PET-OMat-S+D3(BJ) (machine-learned potential) gives monoclinic hafnium dioxide a V/N of 11.5 Å^3/atom. When HfO2 (P21/c) is measured, the volume is 11.53 Å³/atom (diffraction).

rVV10 gives triclinic Sn4Ge4Te9S3 in P1 a V/N of 32.4 Å^3/atom.

PBEsol predicts that trigonal Hg2STe in P3m1 ((0001)-plane biaxial strain: +2%) has a V/N of 30.6 Å^3/atom.

MACE-MPA-0 (machine-learned potential) predicts that KLaHfPbO6 in F-43m has a V/N of 14.7 Å^3/atom.

PET-OMAD-S (machine-learned potential) gives trigonal Ga3NAs2 in P3m1 a V/N of 18.7 Å^3/atom.

PBEsol predicts that trigonal SnSi3Ge4 in P3m1 ((11-20)-plane biaxial strain: -1%) has a V/N of 22.7 Å^3/atom.

PBEsol predicts that tetragonal Li2TiWO6 in P4/mmm has a V/N of 11.3 Å^3/atom.

LDA predicts that trigonal SnSbCl in P3m1 (under 4 GPa pressure) has a V/N of 26.0 Å^3/atom.

PET-OMAD-S (machine-learned potential) gives Ga4PN2Sb in I-42m a V/N of 16.9 Å^3/atom.

PET-OMAD-S (machine-learned potential) gives trigonal LaAl2Ge2 in P-3m1 a V/N of 21.9 Å^3/atom. As measured, it has a volume of 22.43 Å³/atom (diffraction).

MACE-MPA-0 (machine-learned potential) gives hexagonal Mn3Sn in P63/mmc ((0001)-plane biaxial strain: +1%) a V/N of 14.2 Å^3/atom.

MACE-MPA-0 (machine-learned potential) gives monoclinic Mg10GeBi in C2 ((001)-plane biaxial strain: +0.8%) a V/N of 23.0 Å^3/atom.